First-principles data

At the HSE level, gadolinium(III) telluride [Pnma, No. 62] shows a calculated minimum direct band gap of 0.47 eV. At the HSE level, Sr$_2$ScAlO$_5$ (strontium scandium aluminum oxide) [Ima2, No. 46] shows a calculated minimum direct band gap of 4.91 eV and a calculated electronic band gap E$_g$ with SOC included of 4.91 eV. According to HSE, La(OH)S [P2$_1$/m, No. 11] has a calculated minimum direct band gap of 4.00 eV and a calculated electronic band gap E$_g$ with SOC included of 3.68 eV. At the HSE level, iron trigallide [P4$_2$/mnm, No. 136] shows a calculated minimum direct band gap of 1.54 eV and a calculated electronic band gap E$_g$ with SOC included of 0.97 eV. According to HSE, Sr6CdZr(BO3)6 [R-3] has a calculated minimum direct band gap of 5.99 eV and a calculated electronic band gap E$_g$ with SOC included of 5.91 eV. According to HSE, Fr5TlF6 [C2/m] has a calculated minimum direct band gap of 5.99 eV, a calculated electronic band gap E$_g$ with SOC included of 5.71 eV and a calculated E$_g$^dir (with SOC) of 5.71 eV. According to HSE, RbRe$_3$Br$_{10}$ (rubidium rhenium bromide) [C2/m, No. 12] has a calculated minimum direct band gap of 1.54 eV, a calculated electronic band gap E$_g$ with SOC included of 1.51 eV and a calculated E$_g$^dir (with SOC) of 1.52 eV. At the HSE level, NaNpMo$_2$O$_8$ (sodium neptunium molybdenum oxide) [I-4, No. 82] shows a calculated minimum direct band gap of 1.70 eV. According to GW (G₀W₀@r2SCAN), vanadium(III) oxybromide [Pmmn, No. 59] has a calculated minimum direct band gap of 2.06 eV, a calculated electronic band gap E$_g$ with SOC included of 2.01 eV, a renormalisation factor Z at the valence-band maximum of 0.69 and a quasiparticle renormalization factor Z at the CBM of 0.67. According to HSE, LiAgCl4 [C2/c] has a calculated minimum direct band gap of 1.79 eV and a calculated electronic band gap E$_g$ with SOC included of 1.66 eV. At the r2SCAN+U level, NaNi$_2$CoF$_8$ (sodium nickel cobalt fluoride) [Cmmm, No. 65] shows a calculated minimum direct band gap of 1.54 eV. According to HSE, LiMgIrO4 [Imma] has a calculated minimum direct band gap of 2.15 eV. According to HSE, KPuCl6 [C2/m] has a calculated minimum direct band gap of 1.80 eV. According to HSE, GaF3 [Pnma] has a calculated minimum direct band gap of 7.71 eV and a calculated electronic band gap E$_g$ with SOC included of 7.70 eV. In the lab, GaF3 (R-3c) shows a band gap of 9.8 eV. At the r²SCAN level, Ba3CdPtO6 [R-3c] shows a calculated minimum direct band gap of 2.89 eV and a calculated electronic band gap E$_g$ with SOC included of 2.64 eV. At the HSE level, EuLuF$_5$ (europium lutetium fluoride) [C2/c, No. 15] shows a calculated minimum direct band gap of 3.62 eV. According to HSE, copper(III) fluoride [Im-3, No. 204] has a calculated minimum direct band gap of 3.78 eV. According to r²SCAN, perovskite dysprosium orthogallate (remark: 4f levels left out) has a calculated minimum direct band gap of 4.78 eV. At the HSE level, stannum indium sulfide [R3m, No. 160] shows a calculated minimum direct band gap of 1.29 eV, a calculated electronic band gap E$_g$ with SOC included of 1.25 eV and a calculated E$_g$^dir (with SOC) of 1.27 eV. Measurements on In4SnS8 (Fd-3m) find a band gap of 2.0 eV (approximate). At the HSE level, aluminum niobate [C2/m, No. 12] shows a calculated minimum direct band gap of 4.65 eV and a calculated electronic band gap E$_g$ with SOC included of 4.52 eV. According to HSE, NaBaScBr6 [P-31c] has a calculated minimum direct band gap of 4.74 eV and a calculated electronic band gap E$_g$ with SOC included of 4.62 eV. At the HSE level, K$_2$Au$_2$P$_2$Se$_6$ [C2/m, No. 12] shows a calculated minimum direct band gap of 1.88 eV, a calculated electronic band gap E$_g$ with SOC included of 1.74 eV and a calculated E$_g$^dir (with SOC) of 1.86 eV. In the lab, it shows a band gap of 1.93 eV (powder, 295 K, diffuse reflectance absorption edge). According to HSE, YbMgH4 [Cmc21] has a calculated minimum direct band gap of 2.06 eV, a calculated electronic band gap E$_g$ with SOC included of 1.33 eV and a calculated E$_g$^dir (with SOC) of 1.47 eV. At the HSE level, Cu$_2$Mn$_3$O$_8$ (copper manganese oxide) [C2/m, No. 12] shows a calculated minimum direct band gap of 2.68 eV. According to HSE, lutetium oxyhydride [F-43m, No. 216] has a calculated minimum direct band gap of 5.60 eV and a calculated electronic band gap E$_g$ with SOC included of 4.98 eV. According to HSE, Sc$_2$Pt$_2$SbAs [Pm, No. 6] has a calculated minimum direct band gap of 0.42 eV, a calculated electronic band gap E$_g$ with SOC included of 0.22 eV and a calculated E$_g$^dir (with SOC) of 0.22 eV. At the HSE level, Rb$_8$Au$_2$O$_3$ (rubidium gold oxide) [C2/m, No. 12] shows a calculated minimum direct band gap of 1.83 eV, a calculated electronic band gap E$_g$ with SOC included of 1.76 eV and a calculated E$_g$^dir (with SOC) of 1.80 eV. At the HSE level, NdVO3 [P-1] (remark: 4f levels left out) shows a calculated minimum direct band gap of 2.79 eV. According to HSE, PdSi$_3$P$_2$ [P1, No. 1] has a calculated minimum direct band gap of 1.04 eV and a calculated electronic band gap E$_g$ with SOC included of 0.35 eV. At the HSE level, C10H26IKN2O6 [P-1] shows a calculated minimum direct band gap of 5.95 eV, a calculated electronic band gap E$_g$ with SOC included of 5.67 eV and a calculated E$_g$^dir (with SOC) of 5.67 eV. At the HSE level, NaSc2F7 [Cmmm] shows a calculated minimum direct band gap of 8.45 eV and a calculated electronic band gap E$_g$ with SOC included of 8.38 eV. According to HSE, BaSrBiInO6 [F-43m] has a calculated minimum direct band gap of 1.09 eV, a calculated electronic band gap E$_g$ with SOC included of 1.10 eV and a calculated E$_g$^dir (with SOC) of 1.10 eV.